Computed values

| Crystal | Symmetry | experimental value | Functional | Volume per atom [Å^3/atom] |
|---|---|---|---|---|
| Ce20BiO42 | P-3 | - | DFT-r2SCAN | 13.4 |
| YAlSi (yttrium aluminum silicide) | Cmcm, No. 63 | volume = 19.57 Å³/atom (diffraction) | DFT-r2SCAN | 19.6 |
| MgGaAlO4 (magnesium gallium aluminum oxide) | Imma, No. 74 | - | DFT-r2SCAN | 9.6 |
| SrNbCN | P4/nmm | - | DFT-r2SCAN | 16.1 |
| SnGe3O8 | Cmmm | - | DFT-r2SCAN | 10.0 |
| GdCu2O4 (gadolinium copper oxide) | C2/c, No. 15 | - | r²SCAN+U | 11.2 |
| Sr3Zn2Sc2As2O5 | I4/mmm | - | DFT-r2SCAN | 16.5 |
| Mg3Ga4Al2Te12 | C2 | - | DFT-r2SCAN | 32.8 |
| Ag4TiGe3Te8 | R-3m, No. 166 | - | DFT-r2SCAN | 25.4 |
| ZrTi4N6 (zirconium titanium nitride) | Cmcm, No. 63 | - | DFT-r2SCAN | 10.1 |
| HfTi3 | P63/mmc | - | DFT-r2SCAN | 18.6 |
| Nb2O5 (niobia) | Pnma, No. 62 | Nb2O5 (C2/c): volume = 11.91 Å³/atom (diffraction) | DFT-r2SCAN | 16.3 |